First-principles data

Task: estimate the r²SCAN+U result for Cu2NiO24P6Ti3 (No. 1).
Answer: largest magnetic moment from the spin density integrated over an atomic sphere 1.73 μ_B

Task: estimate the r²SCAN result for Bi2CoNiZr4 (No. 6).
Answer: largest magnetic moment from the spin density integrated over an atomic sphere 1.25 μ_B

Q: What does r²SCAN+U give for Cl3NiTl (No. 194)?
A: The largest magnetic moment from the spin density integrated over an atomic sphere is 1.66 μ_B and the total energy of the lowest non-AM ordering minus that of the lowest AM ordering is -1.0 meV per magnetic atom.

Task: estimate the r²SCAN result for Cr2CoB2 (Immm).
Answer: largest magnetic moment from the spin density integrated over an atomic sphere 1.35 μ_B

Q: What does r²SCAN+U give for InK2O6Pu (No. 225)?
A: The largest magnetic moment from the spin density integrated over an atomic sphere is 1.25 μ_B.

Task: estimate the r²SCAN+U result for Ba3MnO9Sb2 (No. 15).
Answer: largest magnetic moment from the spin density integrated over an atomic sphere 4.21 μ_B and total energy of the lowest non-AM ordering minus that of the lowest AM ordering -12 meV per magnetic atom
Experimentally, Ba3MnO9Sb2 (C2/c) has an ordered moment of 4.08 μB (for Mn, 2.3 K, powder neutron diffraction).

Q: What does r²SCAN+U give for Ba2V3O9 (P21)?
A: The largest magnetic moment from the spin density integrated over an atomic sphere is 0.72 μ_B, the average spin splitting in the highest 1 eV of occupied states is 0.003 eV, the mean spin splitting ⟨ΔEs⟩ of the empty bands (lowest 1 eV) is 0.003 eV and the total energy of the lowest non-AM ordering minus that of the lowest AM ordering is 0.0 meV per magnetic atom.

Q: What does r²SCAN+U give for Ba2MoO4 (Immm)?
A: The largest magnetic moment from the spin density integrated over an atomic sphere is 1.08 μ_B.

Task: estimate the r²SCAN result for dicesium lithium hexacyanochromate(III) (No. 14).
Answer: largest magnetic moment from the spin density integrated over an atomic sphere 2.24 μ_B, average spin splitting in the highest 1 eV of occupied states 0.001 eV, mean spin splitting ⟨ΔEs⟩ of the empty bands (lowest 1 eV) 0.00 eV and total energy of the lowest non-AM ordering minus that of the lowest AM ordering 0.2 meV per magnetic atom

Q: What does r²SCAN+rVV10 give for Ca2Co (C2/m)?
A: The largest magnetic moment from the spin density integrated over an atomic sphere is 1.72 μ_B.

Task: estimate the r²SCAN result for ThCmO4 (I41/amd).
Answer: largest magnetic moment from the spin density integrated over an atomic sphere 5.86 μ_B

Task: estimate the r²SCAN+rVV10 result for K2PaNp2Se6 (C2/m).
Answer: largest magnetic moment from the spin density integrated over an atomic sphere 3.70 μ_B

Task: estimate the r²SCAN result for VFeB4 (P6/mmm).
Answer: largest magnetic moment from the spin density integrated over an atomic sphere 2.21 μ_B

Task: estimate the r²SCAN+U+rVV10 result for Cl8K2Mn3 (No. 12).
Answer: largest magnetic moment from the spin density integrated over an atomic sphere 4.49 μ_B

Q: What does r²SCAN give for Lu2Ru2O7 (Fd-3m)?
A: The largest magnetic moment from the spin density integrated over an atomic sphere is 1.18 μ_B.

Task: estimate the r²SCAN+U result for MnO6SnSr2 (No. 225).
Answer: largest magnetic moment from the spin density integrated over an atomic sphere 2.58 μ_B

Q: What does r²SCAN give for FeMg5Rh6 (No. 71)?
A: The largest magnetic moment from the spin density integrated over an atomic sphere is 3.45 μ_B.

Q: What does r²SCAN give for Fe3Pd12W (No. 123)?
A: The largest magnetic moment from the spin density integrated over an atomic sphere is 3.65 μ_B.

Q: What does r²SCAN give for CaMn4Ge6 (I-42m)?
A: The largest magnetic moment from the spin density integrated over an atomic sphere is 2.98 μ_B and the total energy of the lowest non-AM ordering minus that of the lowest AM ordering is -70 meV per magnetic atom.

Q: What does r²SCAN+rVV10 give for BiCe2Rb3Se6 (No. 12)?
A: The largest magnetic moment from the spin density integrated over an atomic sphere is 1.02 μ_B.

Q: What does r²SCAN give for BGaMn (No. 65)?
A: The largest magnetic moment from the spin density integrated over an atomic sphere is 2.45 μ_B.

Task: estimate the r²SCAN+U result for CoLiNaO3 (No. 15).
Answer: largest magnetic moment from the spin density integrated over an atomic sphere 2.12 μ_B

Task: estimate the r²SCAN+U result for La3MoO7 (P212121).
Answer: largest magnetic moment from the spin density integrated over an atomic sphere 0.49 μ_B, average spin splitting in the highest 1 eV of occupied states 0.001 eV, mean spin splitting ⟨ΔEs⟩ of the empty bands (lowest 1 eV) 0.003 eV and total energy of the lowest non-AM ordering minus that of the lowest AM ordering 0.3 meV per magnetic atom

Task: estimate the r²SCAN+U+rVV10 result for Ba2Cl8CrRb (No. 2).
Answer: largest magnetic moment from the spin density integrated over an atomic sphere 2.73 μ_B